First-principles data

[DFT (r2SCAN)] AsMo2S2 (P21/m, No. 11): V/N = 17 Å³/atom
[r2SCAN+rVV10] CsSeTeY (R3m, No. 160): V/N = 35 Å³/atom
[r2SCAN+U] CsSr2Cr2F11 (I4/mmm): V/N = 16 Å³/atom
[DFT (r2SCAN)] La2Pd3Si5 (Ibam, No. 72): V/N = 18 Å³/atom
[DFT (r2SCAN)] AuInNb4 (Cmmm, No. 65): V/N = 18 Å³/atom
[DFT (r2SCAN)] AmF6Li2 (P-31m, No. 162): V/N = 12 Å³/atom
[r2SCAN+rVV10] AsCaLaTe (R3m, No. 160): V/N = 31 Å³/atom
[DFT (r2SCAN)] Gd2Ge3Zn6 (P-62m, No. 189): V/N = 18 Å³/atom; vs measured: volume 18.29 Å³/atom (diffraction)
[r2SCAN+U] KMnP3O9 (R3): V/N = 16 Å³/atom
[DFT (r2SCAN)] Ga3GeNa3O8 (R-3m, No. 166): V/N = 11 Å³/atom
[DFT (r2SCAN)] Mo2NbV5 (I4/mmm, No. 139): V/N = 14 Å³/atom
[r2SCAN+rVV10] FP3Sr6 (Cmc21, No. 36): V/N = 31 Å³/atom
[DFT (r2SCAN)] Rh2Sn3Y3 (P-62m, No. 189): V/N = 23 Å³/atom
[r2SCAN+U] Fe2K6O5 (Cm, No. 8): V/N = 20 Å³/atom
[DFT (r2SCAN)] ScZrPSe (R3m): V/N = 20 Å³/atom
[DFT (r2SCAN)] BaCaMnS3 (Pnma, No. 62): V/N = 24 Å³/atom
[DFT (r2SCAN)] CuNi4Rh4 (I4/mmm, No. 139): V/N = 12 Å³/atom
[r2SCAN+U] CLi2MnO7P (P21/m, No. 11): V/N = 11 Å³/atom
[r2SCAN+rVV10] Tl2ReBr4Cl2 (C2/m): V/N = 28 Å³/atom
[DFT (r2SCAN)] CoGa2Ni (Fm-3m, No. 225): V/N = 12 Å³/atom
[DFT (r2SCAN)] HfMnCo2 (P4/mmm): V/N = 14 Å³/atom
[r2SCAN+U] MoNa4O8Sc3 (R-3m, No. 166): V/N = 12 Å³/atom
[r2SCAN+rVV10] Cs4AgAuAs2 (C2/m): V/N = 35 Å³/atom
[DFT (r2SCAN)] NbZr2 (P4/nmm, No. 129): V/N = 22 Å³/atom